DFT results

GaGeSbTe4 in #119 / DFT-LDA / volume 27.9 Å³ per atom
cubic PbTiO3, at 5 GPa / GGA-PBE / volume 12.2 Å³ per atom; vs measured: PbTiO3 (P4mm) at ambient pressure: volume = 12.63 Å³/atom (diffraction)
Mg2CdZn2S5 in #160 / GGA-PBEsol / volume 21.6 Å³ per atom
Cu2CoSnSe4 in #5 / TPSS / volume 23.0 Å³ per atom; vs measured: Cu2CoSnSe4 (I-42m): volume = 22.72 Å³/atom (diffraction)
In2AlSb3 in #156, -1% uniaxial strain along [11-20] / LAK / volume 34.9 Å³ per atom
Hg5Se4Te in #119 / DFT-LDA / volume 28.2 Å³ per atom
CdSbS2Br in C2/m, +3% uniaxial strain along [100] / PET-MAD-S 1.6 (machine-learned potential) / volume 25.8 Å³ per atom; vs measured: unstrained CdSbS2Br (C2/m): volume = 24.56 Å³/atom (293 K, diffraction)
B2 TiCu / GGA-PBEsol / volume 14.1 Å³ per atom; vs measured: TiCu (P4/mmm): volume = 14.08 Å³/atom (diffraction)
HfSi in P63/mmc, at 1.5 GPa / GGA-PBE / volume 19.9 Å³ per atom; vs measured: HfSi (Pnma) at ambient pressure: volume = 16.97 Å³/atom (diffraction)
cubic CsPbBr3, -2.4% uniaxial strain along [111] / DFT-LDA / volume 38.7 Å³ per atom; vs measured: unstrained CsPbBr3 (Pm-3m): volume = 40.45 Å³/atom (diffraction)
Ba2PbZrO6 in #123 / MACE-MPA-0 (machine-learned potential) / volume 15.9 Å³ per atom
RbMg2AsSe in #119 / GGA-PBEsol (remark: doubtful) / volume 31.8 Å³ per atom